Computed values

Compound & Space group & System & Method & Remark & Result & experimental value \\
\hline
RhSb3 & Im-3 & - & HSEsol & - & computed minimum direct band gap 0.188 eV & - \\
ScTaO4 & Cmmm & - & WC & - & computed minimum direct band gap 2.541 eV & - \\
Re$_3$Al & Cmcm & - & r2SCAN & - & D(E) averaged from about 0.2 eV below to about 0.2 eV above E$_F$ 0.676 states/eV per atom & - \\
ordered Hg$_{0.125}$Zn$_{0.875}$Te & Pm & +3% biaxial strain in the (010) plane & PBE0@PBE & - & computed minimum direct band gap 1.940 eV & - \\
BaSrTi$_2$O$_6$ & P4mm & +3% biaxial strain in the (001) plane & CHGNet 0.3.0 (machine-learned potential) & - & energy difference ΔE with respect to the unstrained lattice 17.08 meV atom⁻¹; average of the two in-plane principal stresses (tension taken as positive) 6.902 GPa & - \\
InVP2Br2 & P-6m2 & on the lattice of InVP2I2 & SCAN & - & D(E) averaged from about 0.2 eV below to about 0.2 eV above E$_F$ 0.672 states/eV per atom & - \\
GaAl$_2$As$_3$ & Imm2 & at 3 GPa & PBEsol & - & cell parameter a 3.964 Å; unit-cell edge length b 11.89 Å; cell length c 5.599 Å; calculated density 4.386 g/cm3; mean nearest-neighbour distance 2.425 Å; minimum distance from As to its nearest neighbors 2.423 Å & - \\
WRu$_3$O$_8$ & Cmmm & - & PBE & - & calculated density 7.796 g/cm3; mean nearest-neighbour distance 1.947 Å; cell parameter a 6.664 Å; unit-cell edge length b 6.769 Å; cell length c 5.809 Å; average of the 6 shortest interatomic distances from the W site 1.960 Å & - \\
CdZnS2 & P-6m2 & - & LDA & - & cell volume per atom 23.0 Å^3/atom & - \\
Ga$_2$AlP$_2$Sb & Imm2 & -0.75% biaxial strain in the (001) plane & PBEsol & - & cell volume per atom 22.6 Å^3/atom & - \\
ordered In$_{1.5}$Al$_{0.5}$O$_3$ & Cm & - & HSE06@PBE & - & computed band gap 2.86 eV & - \\
ordered Sn$_{0.5}$Ge$_{0.5}$O$_2$ & Cmmm & on the lattice of TiGeO4 & PBEsol & - & static ε$_r$ 11.8 & - \\
As$_4$SSe$_3$I$_4$ & Pm & on the lattice of Sb4SSe3I4 & PBEsol+D3(BJ) & - & m$_e$* 0.27 mₑ & - \\
SnHfSiO6 & P2 & +1% uniaxial strain along [010] & PBEsol & - & computed band gap 3.46 eV & - \\
ZrTiV$_2$N$_4$ & P2/m & -2.4% biaxial strain in the (001) plane & PBE & doubtful & D(E) averaged from about 0.2 eV below to about 0.2 eV above E$_F$ 0.527 states/eV per atom; energy difference ΔE with respect to the unstrained lattice 18.17 meV atom⁻¹; average of the two in-plane principal stresses (tension taken as positive) -12.54 GPa & - \\
CdO & Fm-3m & - & PBEsol & - & cell volume per atom 12.9 Å^3/atom & volume = 12.94 Å³/atom (diffraction) \\
WMoTe4 & - & sheet, +2.4% biaxial strain in its plane & PBEsol & - & IP 4.96 eV & - \\
MgGeN$_2$ & R3m & - & r2SCAN & - & cell volume per atom 11.9 Å^3/atom & - \\
CaAl$_2$SnO$_6$ & R32 & at 5 GPa & r2SCAN & doubtful & hole effective mass (harmonic mean over directions) 1.889 mₑ & - \\
InS & - & atomically thin sheet & TPSS & - & electron affinity χ 4.29 eV & - \\
TiCl$_3$ & - & atomically thin sheet & PBE & - & mean nearest-neighbour distance 2.427 Å; thickness excluding van der Waals radii 2.818 Å; cell parameter a 6.098 Å; average of the 6 shortest interatomic distances from the Ti site 2.427 Å & - \\
Ba$_3$CaMn$_4$O$_{12}$ & P$\bar{3}$m1 & - & HSE06 & not the ground state & computed band gap 2.17 eV & - \\
TiVO$_4$ & P2$_1$/m & -4.5% biaxial strain in the (100) plane & PBE & doubtful: the cell's symmetry or starting geometry may have kept it from a lower structure & hole effective mass (harmonic mean over directions) 4.642 mₑ; energy difference ΔE with respect to the unstrained lattice 34.84 meV atom⁻¹; average of the two in-plane principal stresses (tension taken as positive) -7.401 GPa & - \\
ordered Mg$_{0.125}$Zn$_{0.875}$O & Pm & -1% uniaxial strain along [001] & PBE & - & maximum distance from O to its first-shell neighbors 2.011 Å; mean ε$_{trans}$ 0.347 % & - \\
Nb$_2$Ti$_3$N$_5$ & I4/mmm & +1% uniaxial strain along [100] & r2SCAN & - & cell volume per atom 10.1 Å^3/atom & - \\
FeCo2NiB4 & Pm & -3% biaxial strain in the (100) plane & PBE & - & maximum distance from Ni to its first-shell neighbors 2.154 Å; relative change in the (100) interplanar spacing 2.905 % & - \\
Na$_2$Li$_6$MnO$_6$ & P6$_3$cm & - & PBE+U & - & cell volume per atom 11.0 Å^3/atom & - \\
ordered InTe$_{0.5}$S$_{0.5}$ & Fmmm & +0.5% biaxial strain in the (001) plane & MACE-MPA-0 (machine-learned potential) & - & cell volume per atom 31.4 Å^3/atom & - \\
CsRbCd$_2$F$_6$ & Fm$\bar{3}$m & - & HSE06@PBE & - & computed minimum direct band gap 5.098 eV & - \\
BN & - & atomically thin sheet & HSE06@PBE & - & computed band gap 5.64 eV & - \\
Co2Pd & I4/mcm & on the lattice of Co2Cu & LDA & - & magnetic moment per atom 1.20 μ_B/atom & - \\
Sb4SeTe5 & P1 & +1% biaxial strain in the (010) plane, other dimensions held & SevenNet-0+D3(BJ) (machine-learned potential) & - & energy difference ΔE with respect to the unstrained lattice 1.700 meV atom⁻¹; average of the two in-plane principal stresses (tension taken as positive) 0.839 GPa & - \\